Calculated properties

CaTh3C2 (space group I4/mmm) by r2SCAN meta-GGA → V/N 24.6 Å³/atom
LiBC (space group P-6m2) by r2SCAN+rVV10 → V/N 7.6 Å³/atom
Ba2FeCu3As4 (space group P42/mcm) by r2SCAN meta-GGA → V/N 21.2 Å³/atom
LaCu3 (space group Pmma) by r2SCAN+rVV10 → V/N 17.4 Å³/atom
CuHgSi3P5 (space group C2) by HSE06 hybrid DFT → V/N 19.2 Å³/atom
Zr3AsN3 (space group P-31m) by r2SCAN meta-GGA → V/N 16.3 Å³/atom
BeAl2SnAs4 (space group Pmn21) by r2SCAN+rVV10 → V/N 22.4 Å³/atom
NbTe2 (space group P63/mmc) by r2SCAN+rVV10 → V/N 28.0 Å³/atom; vs measured: NbTe2 (C2/m): volume = 26.20 Å³/atom (diffraction)
Zr2TaC2 (space group C2/c) by r2SCAN meta-GGA → V/N 14.8 Å³/atom
CaNi9Al9 (space group R3m) by r2SCAN meta-GGA → V/N 13.2 Å³/atom
LiNbF6 (space group R-3) by optB86b-vdW → V/N 12.2 Å³/atom
Mg3Be8Al6Ge2N16 (space group P-3m1) by r2SCAN meta-GGA → V/N 9.2 Å³/atom
HgScHf2N2 (space group P-3m1) by r2SCAN meta-GGA → V/N 14.8 Å³/atom
YGa3 (space group P63/mmc) by r2SCAN meta-GGA → V/N 19.2 Å³/atom
LuNb3O6 (space group Cm) by r2SCAN meta-GGA → V/N 12.9 Å³/atom
Nb2Mo3Ni7P11S2 (space group P3m1) by r2SCAN meta-GGA → V/N 14.1 Å³/atom